monoclinic SrZn2Sn2 (space group P21/m) / OFR2 / formation energy per atom: -0.4 eV atom⁻¹
hexagonal CdWN2 (space group P63/mmc) / HSE06 / frequency of the lowest Γ-point optical mode (negative values denote imaginary frequencies): 45.14 cm⁻¹
ZnAl2O4 spinel (space group Fd-3m), +1% uniaxial deformation along [110] / HSE06 / crystal density: 4.582 g/cm3 / nearest-neighbor distance averaged over all atoms: 1.915 Å / minimum first-shell coordination distance d_min of O: 1.907 Å / longest O–X distance (X = first-shell neighbor): 1.960 Å / mean transverse strain ε_trans: -0.279 %; vs expt.: unstrained ZnAl2O4 (gahnite, Fd-3m): density = 4.55 g/cm³ (specific gravity of mineral)
beta-AgAlO2, +1% uniaxial deformation along [010] / r2SCAN / a-axis lattice constant: 5.372 Å / b lattice parameter: 7.038 Å / c-axis length: 5.397 Å / crystal density: 5.431 g/cm3 / nearest-neighbor distance averaged over all atoms: 1.908 Å / minimum first-shell coordination distance d_min of Al: 1.755 Å; vs expt.: AgAlO2 (Pna21): a = 5.431, b = 6.98, c = 5.375 Å (diffraction, on the paper's own axes)
LiAgCrO4 (space group I-4), +3.6% uniaxial strain along [001] / PBEsol / mean atomic volume: 14 Å3/atom
cubic Mn3Ge (space group Pm-3m), all spins aligned parallel / r2SCAN+SOC / density of electronic states g(E) within roughly 0.2 eV on either side of the Fermi level: 0.878 states/eV per atom / largest local magnetic moment (spin contribution): 2.400 Bohr magnetons / maximum on-site orbital magnetic moment (absolute value): 0.010 Bohr magnetons; vs expt.: Mn3Ge (D0_19, P63/mmc): ordered moment = 2.4 μB (for Mn, 77 K, composition Mn3.4Ge)
trigonal Sr2Au2AsSb (space group P3m1), in the Ca2Au2AsSb lattice / PBEsol / nearest-neighbor distance averaged over all atoms: 2.794 Å / mean bond length between the Sr site and its 14 nearest neighbours: 3.330 Å
monoclinic LaY5As6 (space group C2/m), under biaxial strain of -1% in the (010) plane / PBEsol / mean atomic volume: 24 Å3/atom
tetragonal ScRh2CoB (space group P4/mmm) / r2SCAN / magnetic moment: 0.2 μB per atom
tetragonal FeIrPt6 (space group I4/mmm), under biaxial strain of -1% in the (001) plane / r2SCAN / density of electronic states g(E) within roughly 0.2 eV on either side of the Fermi level: 0.704 states/eV per atom / spin polarization near the Fermi level: 8.05 % / largest local magnetic moment (spin contribution): 3.505 Bohr magnetons / strain-induced change in total energy: 3.632 meV/atom / average of the two in-plane principal stresses (tension taken as positive): -4.013 GPa
rhombohedral CdZnTe2 (space group R3m), under biaxial strain of -1% in the (0001) plane / HSE06@PBE / theoretical bandgap: 1.6 eV
monoclinic C6H14O5 (space group C2), at a pressure of 6 GPa / rVV10 / frequency of the lowest Γ-point optical mode (negative values denote imaginary frequencies): 70.37 cm⁻¹
tetradymite-type Sb2SeTe2 / HSE06+D3(BJ) / theoretical bandgap: 0.3 eV; vs expt.: band gap = 0.34 eV (296 K, optical transmission)
trigonal Cd3Mg3SSe5 (space group P3m1) / evGW@r2SCAN / theoretical minimum vertical band gap: 2.755 eV
monoclinic Na2VS2F (space group C2/m), at a pressure of 8 GPa / PBEsol / magnetic moment: 0.0 μB per atom
rhombohedral Al6N5As (space group R3), under biaxial strain of +0.5% in the (0001) plane / PBEsol / mean atomic volume: 12 Å3/atom
Cs4Ca2Cl4IBr3 (space group Amm2), +1% uniaxial strain along [010], other dimensions held / LAK / theoretical bandgap: 4.8 eV
C16H16N2S4 (space group P-1), at 4 GPa / r2SCAN+D3(BJ)-ATM / mean atomic volume: 9 Å3/atom
LaNiSn2 (space group Cmcm) / PBEsol / mean atomic volume: 23 Å3/atom
trigonal CoCu3Al6 (space group P3m1) / HSE06 / density of electronic states g(E) within roughly 0.2 eV on either side of the Fermi level: 0.143 states/eV per atom
MgScIr4 (space group F-43m), +1% uniaxial strain along [111] / PET-OMat-S (machine-learned potential) / strain-induced change in total energy: 1.453 meV/atom / applied uniaxial stress (σ > 0 for tension): 2.743 GPa
tetragonal RbCdCl2Br (space group P4/mmm) / EV93 / electron effective mass: 0.26 m_e
tetragonal Au5In2Sn (space group I4/mmm) / MS-B86bl (remark: doubtful: it includes the strain energy of another functional's geometry) / formation energy per atom: -0.1 eV atom⁻¹
orthorhombic B3AlP3As (space group Pmm2) / r2SCAN / a-axis lattice constant: 3.365 Å / b lattice parameter: 3.381 Å / c-axis length: 9.916 Å / crystal density: 3.346 g/cm3 / nearest-neighbor distance averaged over all atoms: 2.053 Å
tetragonal AgAuZnSiTe4 (space group I-4) / PBEsol / incompressibility: 53 GPa
pyrite-type MgTe2 (space group Pa-3) / rSCAN / electron effective mass: 0.52 m_e
hexagonal Ni7Pd2 (space group P-62m) / MGGAC / theoretical bandgap: 0.0 eV
monoclinic Mg6Te5Se (space group C2/m) / HSE06 / theoretical minimum vertical band gap: 1.156 eV / polycrystalline shear modulus in the Voigt-Reuss-Hill approximation: 34.92 GPa / aggregate Young's modulus Y (VRH): 85.79 GPa / Poisson's ratio ν_H in the Hill approximation: 0.228 / isotropic aggregate V_P: 4.561 km s⁻¹ / transverse wave speed c_T in a polycrystalline solid: 2.706 km s⁻¹
orthorhombic CoNi3Al2 (space group Pmmm), all spins aligned parallel / r2SCAN (remark: doubtful) / mean atomic volume: 11 Å3/atom
NiO (space group Pm-3m) / SevenNet-0 (machine-learned potential) (remark: not the ground state) / mean atomic volume: 9 Å3/atom; vs expt.: NiO (Fm-3m): volume = 9.11 Å³/atom (diffraction)
tetragonal ZrNi2Si5 (space group I4/mmm) / SOGGA / density of electronic states g(E) within roughly 0.2 eV on either side of the Fermi level: 0.616 states/eV per atom
Pt3Ni (space group P4/mmm), +1.6% uniaxial strain along [001] / PET-OMat-S (machine-learned potential) / mean atomic volume: 15 Å3/atom